Calculated properties

compound; symmetry; case; measured; method; remark; result
Na2MgGeS4; I-42m, #121; -; -; DFT-PBEsol; -; "hole effective mass (harmonic mean over directions) 0.988 m_0; Voigt–Reuss–Hill shear modulus 14.98 GPa; Hill-averaged Young's modulus 39.28 GPa; elastic stiffness constant C11 50.18 GPa; elastic stiffness constant C12 26.05 GPa"
zirconium trisulfide; P2_1/m, #11; +4.5% shear, axes [001] and [010]; unstrained ZrS3 (P21/m): hole mass = 0.87 m_e (along b, nano-ARPES); GFN1-xTB (tight binding); doubtful: it relaxed to a cell whose proportions differ from the given one's by over 8%; "hole effective mass (harmonic mean over directions) 1.377 m_0; elastic strain energy 4.165 meV/atom; τ_shear 1.534 GPa"
SnGeSe2; Pmn2_1, #31; +1% axial strain along [100] at fixed cross-section; -; r²SCAN+rVV10; -; "hole effective mass (harmonic mean over directions) 0.284 m_0; elastic strain energy 0.542 meV/atom; σ (uniaxial, tension positive) 0.786 GPa"
Pb3STe2; Immm, #71; -; -; DFT-HSE06; doubtful; hole effective mass (harmonic mean over directions) 0.134 m_0
CsHgAlCl6; P312, #149; -; -; DFT-PBEsol; doubtful; hole effective mass (harmonic mean over directions) 5.349 m_0
HfZr3S6Se2; P3m1; -; -; optB88-vdW; doubtful: the gap is so narrow that the bands may be inverted; hole effective mass (harmonic mean over directions) 0.252 m_0
CaInAlSe4; I-4, #82; (100) biaxial strain, ε = +2%; -; OFR2; -; "hole effective mass (harmonic mean over directions) 1.137 m_0; elastic strain energy 2.556 meV/atom; half-trace of the in-plane stress tensor (compression negative) 0.803 GPa"
CsAuC2; P4_2/mmc, #131; -; -; DFT-r2SCAN; -; "hole effective mass (harmonic mean over directions) 0.776 m_0; Voigt–Reuss–Hill shear modulus 13.00 GPa; Hill-averaged Young's modulus 34.13 GPa; elastic stiffness constant C11 182.5 GPa; elastic stiffness constant C12 3.33 GPa"
RbAgF6; R-3, #148; -; -; DFT-r2SCAN; doubtful: two programs disagree under PBEsol; hole effective mass (harmonic mean over directions) 4.986 m_0
potassium hexafluoroaluminate; I4/mmm, #139; -; -; DFT-PBEsol; doubtful; hole effective mass (harmonic mean over directions) 6.064 m_0
SbNO; I212121; -4.5% uniaxial strain along [001], other dimensions held; -; MS2; -; hole effective mass (harmonic mean over directions) 3.403 m_0
Al4ZrTiO10; Amm2; -; -; DFT (LDA); -; hole effective mass (harmonic mean over directions) 1.078 m_0
pseudowollastonite-type strontium metasilicate; -; -; -; DFT-PBEsol; doubtful; hole effective mass (harmonic mean over directions) 3.853 m_0
stibnite Sb2S3; Pnma; +1.5% uniaxial strain along [001], other dimensions held; -; r²SCAN+D3(BJ); -; "hole effective mass (harmonic mean over directions) 0.621 m_0; elastic strain energy 0.632 meV/atom; σ (uniaxial, tension positive) 0.623 GPa"
C6H4BClF3NO2; C2/c; -; -; r²SCAN+D3(BJ)-ATM; -; hole effective mass (harmonic mean over directions) 6.554 m_0
InAl7As7P; Cm; at 2 GPa; -; DFT-r2SCAN; -; hole effective mass (harmonic mean over directions) 0.311 m_0